{"formula": "ordered LiGaSe₁.₅Te₀.₅", "sg": "C2", "xc": "HSE06", "D_calc [g/cc]": 4.312, "average nearest-neighbour interatomic distance [Å]": 2.477, "a-axis length [Å]": 12.52, "cell length b [Å]": 5.935, "unit cell dimension c [Å]": 6.054, "β angle of the conventional unit cell [degrees]": 117.5}
{"formula": "MoN (molybdenum mononitride)", "sg": "P6₃/mmc", "case": "-1.2% equibiaxial strain in (11-20)", "xc": "HSE06", "lowest zone-centre optic mode frequency (negative when imaginary) [cm⁻¹]": 126.1}
{"formula": "Al1 B1 P2", "sg": "Pmn2₁", "case": "under uniaxial strain of +2.25% in the [100] direction", "xc": "PBEsol", "lowest zone-centre optic mode frequency (negative when imaginary) [cm⁻¹]": 91.30, "κ_l,avg (300 K) [W m⁻¹ K⁻¹]": 54.86, "average lattice thermal conductivity of the isotopically pure crystal at 300 K [W m⁻¹ K⁻¹]": 55.51}
{"formula": "LaY4Ag", "sg": "P4/mmm", "xc": "LDA", "DOS within ~0.2 eV of E_F [states/eV per atom]": 1.565}
{"formula": "K2PdH2", "sg": "I4/mmm", "xc": "DD-RSH-CAM", "computed bandgap [eV]": 2.05}
{"formula": "Mo1 Ni1 Ti2", "sg": "P4/mmm", "xc": "rev-vdW-DF2", "volume per atom [Å^3/atom]": 14.5}
{"formula": "Ga3 Ge1 La2", "sg": "Pmm2", "xc": "r2SCAN", "D_calc [g/cc]": 6.585, "average nearest-neighbour interatomic distance [Å]": 2.733, "a-axis length [Å]": 4.267, "cell length b [Å]": 4.482, "unit cell dimension c [Å]": 7.379, "average distance from the Ga site to its 3 nearest neighbors [Å]": 2.454}
{"formula": "SrYAl4", "sg": "F-43m", "case": "+0.5% biaxial strain in the (110) plane", "xc": "HSE06", "lowest zone-centre optic mode frequency (negative when imaginary) [cm⁻¹]": 140.5}
{"formula": "KCdSbCl6", "sg": "P312", "case": "-2% biaxial strain in the (0001) plane", "xc": "r2SCAN", "low-frequency dielectric constant": 11.6}
{"formula": "C4 Si2 Ti1 V1", "sg": "P3m1", "xc": "r2SCAN", "D_calc [g/cc]": 3.734, "average nearest-neighbour interatomic distance [Å]": 1.909, "a-axis length [Å]": 3.151, "unit cell dimension c [Å]": 10.50, "average distance from the V site to its 4 nearest neighbors [Å]": 1.944}
{"formula": "Ti", "sg": "P6/mmm", "case": "+1.2% uniaxial strain along [1-100]", "xc": "r2SCAN", "computed bandgap [eV]": 0.00, "experiment": "unstrained Ti (P63/mmc): band gap 0 eV (a metal, no gap)"}
{"formula": "ZrIrP", "sg": "P-62m", "xc": "WC", "DOS within ~0.2 eV of E_F [states/eV per atom]": 0.696}
{"formula": "Al1 Bi4 Ga6 P3", "sg": "R3m", "xc": "r2SCAN", "computed bandgap [eV]": 0.00}
{"formula": "S1 Ti3", "sg": "Cmcm", "xc": "r2SCAN", "remark": "without LO-TO splitting", "highest phonon wavenumber at q = 0 (without LO–TO splitting) [cm⁻¹]": 386}
{"formula": "MnFe2ZnN", "sg": "P4/mmm", "case": "-1% biaxial strain in the (110) plane", "xc": "PBEsol", "remark": "without LO-TO splitting", "highest phonon wavenumber at q = 0 (without LO–TO splitting) [cm⁻¹]": 634}
{"formula": "ordered Cs₀.₅K₀.₅Se₀.₅S₀.₅", "sg": "P3m1", "xc": "HSE06", "formation enthalpy [eV atom⁻¹]": -1.03}
{"formula": "ordered ZnSe₀.₅Te₀.₅", "sg": "R3m", "xc": "DD-RSH-CAM", "computed lowest direct bandgap [eV]": 1.723, "experiment": "ZnSe0.5Te0.5 (alloy, F-43m): band gap 2.3 eV"}
{"formula": "L12 titanium trialuminide", "sg": "Pm-3m", "case": "+0.5% equibiaxial strain in (001)", "xc": "EAM (force field)", "E_strain [meV atom⁻¹]": 0.436, "mean in-plane stress (negative in compression) [GPa]": 0.830}
{"formula": "SrCuInS3", "sg": "Cmcm", "xc": "r2SCAN", "remark": "doubtful", "direction-averaged hole mass m_h (harmonic mean) [mₑ]": 1.051}
{"formula": "ordered Ca₂AsCl₀.₅Br₀.₅", "sg": "P2/m", "xc": "r2SCAN", "direction-averaged hole mass m_h (harmonic mean) [mₑ]": 0.664}
{"formula": "Cu1 Zn3", "sg": "I4/mmm", "xc": "r2SCAN", "volume per atom [Å^3/atom]": 13.1}
{"formula": "ordered Mg₀.₇₅Cd₀.₂₅Te₀.₂₅S₀.₇₅", "sg": "R3m", "case": "under uniaxial strain of -1% in the [11-20] direction", "xc": "LDA", "volume per atom [Å^3/atom]": 25.1}
{"formula": "Cu1 In4 Ni1", "sg": "P4/mmm", "xc": "HSE06", "elastic tensor component C33 [GPa]": 126.5, "elastic tensor component C44 [GPa]": 42.43, "Voigt-Reuss-Hill Poisson ratio ν_VRH": 0.280, "polycrystalline longitudinal sound velocity [km s⁻¹]": 4.010, "aggregate shear-wave velocity V_S [km s⁻¹]": 2.217, "elastic Debye temperature θ_D [K]": 269.6}
{"formula": "Co1 La1 Si3", "sg": "Fmm2", "xc": "MACE-MPA-0 (machine-learned potential)", "volume per atom [Å^3/atom]": 17.0}
{"formula": "AuGaTeSe", "sg": "I212121", "xc": "LDA", "remark": "doubtful: it includes the strain energy of another functional's geometry", "formation enthalpy [eV atom⁻¹]": -0.17}
{"formula": "Al4 Sb3 Se1", "sg": "Pmm2", "xc": "LDA", "formation enthalpy [eV atom⁻¹]": -0.13}
{"formula": "α-cristobalite silicon dioxide", "sg": "P4₁2₁2", "xc": "PBEsol", "a-axis length [Å]": 5.047, "unit cell dimension c [Å]": 7.037, "D_calc [g/cc]": 2.227, "average nearest-neighbour interatomic distance [Å]": 1.620, "Si–neighbour distance averaged over the 4 closest atoms [Å]": 1.620, "experiment": "a = 4.971, c = 6.918 Å (tetragonal), density 2.26 g/cm³ (cristobalite, X-ray density, phase in fly ash sintered at 1200 C, X-ray diffraction)"}
{"formula": "tetragonal molybdenum dioxide", "xc": "r2SCAN", "a-axis length [Å]": 4.635, "unit cell dimension c [Å]": 3.188, "D_calc [g/cc]": 6.204, "average nearest-neighbour interatomic distance [Å]": 1.998, "experiment": "a = 4.847, c = 2.814 Å (diffraction); MoO2 (distorted rutile, P21/c): density 6.47 g/cm³"}
{"formula": "SrGe₂ (strontium digermanide)", "sg": "I4₁/amd", "xc": "PBEsol", "DOS within ~0.2 eV of E_F [states/eV per atom]": 0.362, "Drude plasma energy ħω_p averaged over directions [eV]": 3.553, "unscreened plasma energy in the basal plane [eV]": 3.861, "Drude plasma frequency for light polarized along c [eV]": 2.839, "ρ × λ (directional average) [10⁻¹⁶ Ω m²]": 23.13, "basal-plane ρλ [10⁻¹⁶ Ω m²]": 20.30}
{"formula": "Ac1 O6 S1 Sc1", "sg": "P312", "xc": "HSE06+BSE", "n(589 nm) with excitonic effects": 1.970}
{"formula": "YSF (yttrium sulfide fluoride)", "sg": "Pnma", "case": "same cell size and shape as LaSF", "xc": "DD-r2SCANH", "computed lowest direct bandgap [eV]": 4.984}
{"formula": "B19 TiPt", "sg": "Pmma", "case": "+3.38% [100]/[010] shear strain", "xc": "r2SCAN", "DOS within ~0.2 eV of E_F [states/eV per atom]": 0.870, "average Fermi velocity [10⁵ m/s]": 3.651, "E_strain [meV atom⁻¹]": 3.988, "shearing stress (τ) [GPa]": 2.405}